DFT results

1. MnGaGe (P4/nmm), -3.6% biaxial strain in the (100) plane: GGA-PBEsol (remark: without LO-TO splitting) highest zone-center phonon frequency 309 cm-1
2. trigonal F₆HgNaRb (P312, No. 149), at the lattice parameters of CsNaHgF₆: GGA-PBEsol (remark: without LO-TO splitting) highest zone-center phonon frequency 436 cm-1
3. B2 CoFe, ε_biax = -2% in the (111) plane: r²SCAN (remark: without LO-TO splitting) highest zone-center phonon frequency 302 cm-1
4. Mg3CdTe4 (P-4m2): PBE0-1/3 (remark: without LO-TO splitting) highest zone-center phonon frequency 287 cm-1
5. orthorhombic CdMg₂Te₄Zn (Pmm2, No. 25): r²SCAN (remark: without LO-TO splitting) highest zone-center phonon frequency 264 cm-1
6. orthorhombic Cd₂HgS₄Sn (Pmm2, No. 25), at the lattice parameters of Cd₂HgZnS₄: PET-OMat-S (machine-learned potential) (remark: without LO-TO splitting) highest zone-center phonon frequency 316 cm-1
7. stannite CdCu₂SiTe₄: GGA-PBEsol (remark: without LO-TO splitting) highest zone-center phonon frequency 349 cm-1
8. trigonal C₅MoSi₂W₂ (P3m1, No. 156): r²SCAN (remark: without LO-TO splitting) highest zone-center phonon frequency 778 cm-1
9. tetragonal GaH₅K₂ (P4/mmm, No. 123), at the lattice parameters of K₂AlH₅: HISS (remark: without LO-TO splitting) highest zone-center phonon frequency 1524 cm-1
10. PtAu2In (P4/mmm): MACE-MPA-0 (machine-learned potential) (remark: without LO-TO splitting) highest zone-center phonon frequency 142 cm-1
11. orthorhombic C₂NbSiW₂ (Amm2, No. 38): MACE-MPA-0 (machine-learned potential) (remark: without LO-TO splitting) highest zone-center phonon frequency 521 cm-1
12. tetragonal Cl₂Rb (I4/mmm, No. 139): HSE (remark: without LO-TO splitting) highest zone-center phonon frequency 454 cm-1
13. orthorhombic BaO₃ (Aea2, No. 41), at 10 gigapascals: r²SCAN (remark: without LO-TO splitting) highest zone-center phonon frequency 958 cm-1
14. CaO: LDA (remark: without LO-TO splitting) highest zone-center phonon frequency 291 cm-1; vs expt.: highest zone-centre phonon = 311 cm⁻¹
15. orthorhombic Ba₂CuO₃ (Immm, No. 71), uniaxially strained by +1% along [001]: r²SCAN (remark: without LO-TO splitting) highest zone-center phonon frequency 448 cm-1
16. cubic Cu₃SbSe₄ (P4̄3m, No. 215): r²SCAN (remark: without LO-TO splitting) highest zone-center phonon frequency 197 cm-1
17. MgCd2Hg2Se5 (Imm2): r²SCAN (remark: without LO-TO splitting) highest zone-center phonon frequency 293 cm-1
18. CaS3 (Aea2), on the lattice of SrS3: r²SCAN (remark: without LO-TO splitting) highest zone-center phonon frequency 480 cm-1
19. tetragonal Ag₂CuGeTe₄ (I4̄2m, No. 121): r²SCAN (remark: without LO-TO splitting) highest zone-center phonon frequency 206 cm-1
20. tetragonal Au₃Hf₂ (P4/nmm, No. 129): MACE-MPA-0 (machine-learned potential) (remark: without LO-TO splitting) highest zone-center phonon frequency 149 cm-1
21. trigonal ordered Rb₀.₅K₂.₅P (P3m1, No. 156), ε_biax = +1.5% in the (0001) plane: Hartree-Fock (remark: without LO-TO splitting) highest zone-center phonon frequency 184 cm-1
22. trigonal NiV₂ (P3̄m1, No. 164): HSE (remark: without LO-TO splitting) highest zone-center phonon frequency 305 cm-1
23. rhombohedral AsIn₄NP₂ (R3m, No. 160), at 8 gigapascals: PET-MAD-S 1.6 (machine-learned potential) (remark: without LO-TO splitting) highest zone-center phonon frequency 559 cm-1
24. orthorhombic Ga₂SeTe₂ (Imm2, No. 44), under biaxial strain of +3% in the (001) plane, other dimensions fixed: GGA-PBEsol (remark: without LO-TO splitting) highest zone-center phonon frequency 252 cm-1